Computed values

At the DFT (r2SCAN) level, rhombohedral NaCeSe2 [R-3m] shows a theoretical band gap of 0.9 eV. At the hybrid DFT (HSE06) level, NaRhO2 [Fd-3m] shows a theoretical band gap of 3.3 eV. Experiment gives NaRhO2 (R-3m) a band gap of 1.8 eV (298 K, UV-vis diffuse reflectance). At the hybrid DFT (HSE06) level, Hf2Pt2Se7Te [P3m1] shows a theoretical band gap of 0.3 eV. According to hybrid DFT (HSE06), monoclinic TaNb2Os3Rh6 [C2/m] has a theoretical band gap of 0.0 eV. According to HSE12s, tetragonal LaFeSi3 [I4mm] has a theoretical band gap of 0.0 eV. At the DFT (LDA) level, monoclinic Ca2SnTe3 [C2/m] shows a theoretical band gap of 1.2 eV. At the rev-vdW-DF2 level, monoclinic Cu2Te [C2/m] shows a theoretical band gap of 0.0 eV. Measurements on Cu2Te (phase not stated) find an optical gap of 1.08 eV. At the hybrid DFT (HSE06) level, Li5H4F [C2/m] shows a theoretical band gap of 5.2 eV. According to hybrid DFT (HSE06), tetragonal ordered PtS0.5Se0.5 [P-4m2] (uniaxial strain ε = -1% along [110]) (remark: doubtful: the k-points may have missed a band edge, or a crossing of bands) has a theoretical band gap of 1.4 eV. At the CAM-B3LYP level, Cu4Hg2SiGeS8 [Pm] (+1% uniaxial strain along [100]) shows a theoretical band gap of 4.3 eV. According to DFT (r2SCAN), Ta3Ti2W [Cmmm] has a theoretical band gap of 0.0 eV. According to MVS, triclinic CsScGeBr3Cl3 [P1] (fixed RbScGeBr3Cl3 cell) has a theoretical band gap of 3.1 eV.